Computed values

At the evGW@r²SCAN level, MnCdS₂ (Pmm2) (remark: not the ground state) shows a calculated band gap of 1.81 eV. Measurements on Mn0.5Cd0.5S (alloy) find an optical gap of 2.24 eV (powder, direct-gap plot, (αhν)^2, diffuse reflectance Tauc plot).
At the optPBE-vdW level, NiPtAl2 (P4/mmm) (on the lattice of RuPtAl2) shows a magnetic moment of 0.00 μB/atom.
At the DFT-LDA level, BNbO₄ (F-43m) shows a formation energy of -2.74 eV/atom.
According to MACE-MPA-0 (machine-learned potential), ZrHf₂Sc₃P₆ (C2/m) has a bulk modulus of 111 GPa.
At the r²SCAN+SOC level, TlMgGaCl6 (P312) shows a volume of 27.6 Å³/atom.
According to HSE06 hybrid DFT, ordered Hf₀.₅Zr₀.₅O₂ (Pmn2₁) has a calculated smallest direct gap of 4.622 eV.
According to PET-MAD-S 1.6+D3(BJ) (machine-learned potential), Cd₃Mg₂S₃Se₂ (R3m) (+3% biaxial strain parallel to (0001)) has an energy relative to the unstrained cell of 13.13 meV/atom and a mean in-plane stress, positive in tension of 2.704 GPa.
At the DFT (PBEsol) level, Na4Au2PBi (Amm2) shows a bulk modulus of 30 GPa.
At the revTPSS level, V2Al3 (C2/m) (+1% uniaxial strain along [001]) shows a density of states within about 0.2 eV of the Fermi level of 0.387 states/eV per atom.
At the G0W0+BSE level, SnCaSeO₆ (P312) shows a binding energy of the lowest direct exciton of 1.333 eV, an energy of the lowest bright exciton of 4.208 eV and a refractive index at 589 nm with excitons of 1.886.
According to OFR2, Au₃Pd (Pmm2) has a formation energy of -0.05 eV/atom. Measurements on Au3Pd (alloy, Fm-3m) find a formation enthalpy of -32 kJ/mol (298 K, direct reaction calorimetry).
According to DFT (PBEsol), CuNa₂CsO₂ (I4/mmm) has a bulk modulus of 41 GPa.